* Ge2 S1 Se1 in Amm2: rev-vdW-DF2 density 4.925 g/cm³, mean distance to the closest neighbouring atom 2.457 Å, lattice parameter along the a axis 3.965 Å, length of lattice vector b 3.950 Å, lattice constant c 11.03 Å, average nearest-neighbor distance at the 5-coordinate Ge site 2.731 Å
* Zr3W2Si3 in P63/mcm, +5.4% shear strain between [11-20] and [1-100]: GGA-PBEsol mean distance to the closest neighbouring atom 2.645 Å, distance from silicon to the closest atom in its first coordination shell 2.635 Å, distance from Si to its farthest first-shell neighbor 3.091 Å
* Hf1 N3 Ti1 Zr1 in Imm2, [100] axis strained uniaxially by +1.6%: r²SCAN average DOS within approximately ±0.2 eV of the Fermi level 0.387 states/eV per atom, strain energy 3.479 meV per atom, uniaxial tensile stress (negative in compression) 6.227 GPa
* H3 Ru1 in R-3c, pressurized to 12 GPa: WC net magnetic moment μ 0.00 μ_B/atom
* CuPt-ordered InGaAs2 in R3m, +0.8% biaxial strain in the (0001) plane: GGA-PBEsol theoretical energy band gap 0.00 eV [experiment: Ga0.5In0.5As (alloy): band gap 0.8 eV (polycrystal, 100 K, direct, n = 5e16 to 2.5e18 cm-3, photoconductivity)]
* TaZrTiS6, sheet: GGA-PBE E_f -1.30 eV/atom
* In2GaAlS6 in R3: GGA-PBEsol θ_D from the mean sound velocity 334.2 K
* Ga1 Mg2 P4 V1 in I-4, biaxially strained by -1% in the (100) plane: optB88-vdW strain energy 0.900 meV per atom, avg. in-plane stress (+ = tension) -0.642 GPa
* MgZnO2 in P3m1, +1.5% biaxial strain in the (0001) plane: HSE06@PBE theoretical E_g^dir 3.053 eV [experiment: MgZnO2 (alloy, P63mc): band gap 4.5 eV (film)]
* yttrium orthoaluminate (YAlO3) in R-3c, initial symmetry R3c: optB88-vdW E_f -3.69 eV/atom [experiment: YAlO3 (perovskite, Pnma): formation enthalpy -1813.4 kJ/mol (298 K)]
* Hf1 O4 W1 in Pc, biaxially strained by -0.8% in the (010) plane: GGA-PBE volume 11.0 Å³ per atom
* SnGe3O8 in C2: SevenNet-0 (machine-learned potential) E_f -1.59 eV/atom
* As1 Ge1 I2 K1 in P-6m2, pressurized to 1.5 GPa: GGA-PBEsol average DOS within approximately ±0.2 eV of the Fermi level 1.073 states/eV per atom
* Cu2AuCl3 in P-3m1: r²SCAN (remark: doubtful) average DOS within approximately ±0.2 eV of the Fermi level 0.187 states/eV per atom
* Ni1 Pt1 Ru2 in C2/m: GGA-PBEsol average DOS within approximately ±0.2 eV of the Fermi level 1.431 states/eV per atom, average electron speed at the Fermi level 3.046 10⁵ m/s, direction-averaged Drude plasma frequency 6.265 eV, product of resistivity and electron mean free path, averaged over directions 5.433 10⁻¹⁶ Ω m²
* Lu2MnGeTe5 in P3m1, on the lattice of Sc2MnGeTe5: GGA-PBEsol net magnetic moment μ 0.55 μ_B/atom
* bismuth nickelate (BiNiO3) in R3c, biaxially strained by +0.5% in the (0001) plane: PET-OMAD-S (machine-learned potential) volume 11.2 Å³ per atom
* Cd1 Se1 Sn2 Te2 in P3m1, lattice fixed to that of Sn2GeSeTe2: HSE06 theoretical energy band gap 0.00 eV
* Ga2 La1 O6 Y1 in P4/mmm, pressurized to 6 GPa: GGA-PBE volume 11.3 Å³ per atom
* C1 Mo2 N4 Nb3 in Amm2, biaxially strained by +0.75% in the (001) plane: SevenNet-0 (machine-learned potential) volume 11.0 Å³ per atom
* Ni1 Ti1 in R-3m: MACE-MPA-0 (machine-learned potential) E_f -0.13 eV/atom [experiment: Ni1 Ti1 (phase not stated): formation enthalpy -15.9 kcal/mol (298 K)]
* Mo2 Nb1 Te8 W1 in Pm: PBE+D3(BJ) E_f -0.27 eV/atom
* Br6 Cs3 Ho1 in Fm-3m: GGA-PBEsol volume 44.8 Å³ per atom
* Nb1 Si6 Ta2 in C222: revPBE average DOS within approximately ±0.2 eV of the Fermi level 0.371 states/eV per atom